Simulation summary

With r²SCAN, we obtain for Y3PBi2 in P-3m1 an energy of formation of -1.34 eV per atom.
Calculations on C4PtSi4Sn in P3m1 (biaxial ε∥ = +1%, (11-20) plane) with GGA-PBEsol (remark: without LO-TO splitting) yield a top optical phonon of 872 cm⁻¹.
With SevenNet-l3i5+D3(BJ) (machine-learned potential), we obtain for BiI6Rh in C2 (uniaxial strain ∥ [100]: -0.75%) (remark: without LO-TO splitting) a top optical phonon of 164 cm⁻¹.
Calculations on Hf3Pd in P4/mmm with HSE12s yield a computed band gap of 0.00 eV.
With GGA-PBEsol, we obtain for Al4Pb4Sc3Y in Cm an energy of formation of -0.29 eV per atom.
With LDA, we obtain for GaN3Sc2 in Pmmm a computed smallest direct gap of 0.483 eV.
With MS2, we obtain for Rb3KTe2 in P-4m2 (remark: doubtful: it includes the strain energy of another functional's geometry) an energy of formation of -1.06 eV per atom.
Calculations on KRb3Zn2Se4 in Cm with GGA-PBEsol yield a mean electron mass of 0.23 electron masses.
Calculations on CoHf2V3 in R-3m (uniaxial strain ∥ [11-20]: +2%) with GGA-PBEsol (remark: without LO-TO splitting) yield a top optical phonon of 329 cm⁻¹.
With LDA+SOC, we obtain for Mo4Nb3W in P4/mmm a density of states within about 0.2 eV of the Fermi level of 0.555 states/eV per atom.
Calculations on Ba4Cl5P in Immm with LDA yield a hole mass (harmonic mean over directions) of 2.433 m_e.
Calculations on F6PbPd in R-3 (biaxial ε∥ = -1%, (0001) plane) with HSE (remark: doubtful: it relaxed to a cell whose proportions differ from the given one's by over 8%) yield a computed smallest direct gap of 3.698 eV, an energy relative to the unstrained cell of 0.074 meV/atom and a mean in-plane stress, positive in tension of -0.064 GPa.
Calculations on CsIO6Pb in P312 (at p = 5 GPa) with GGA-PBEsol yield a computed smallest direct gap of 1.886 eV.
Calculations on CaGe2Sc in Amm2 (lattice fixed to that of YScGe2) with GGA-PBEsol yield an electron-phonon coupling constant λ of 0.385 and an electrons' mean free path at 300 K of 5.282 nm.
With WC, we obtain for Ga3AlP2Sb2 in Cmm2 (+4.5% uniaxial strain along [001]) (remark: doubtful: the gap is so narrow that the bands may be crossed or inverted) a computed band gap of 0.07 eV.
With rev-vdW-DF2, we obtain for wurtzite InSb (+3.6% [1-100]/[0001] shear strain) (remark: without LO-TO splitting) a top optical phonon of 169 cm⁻¹. In the lab, unstrained InSb (zincblende, F-43m) shows a highest zone-centre phonon of 179.6 cm⁻¹ (300 K, polarized micro-Raman).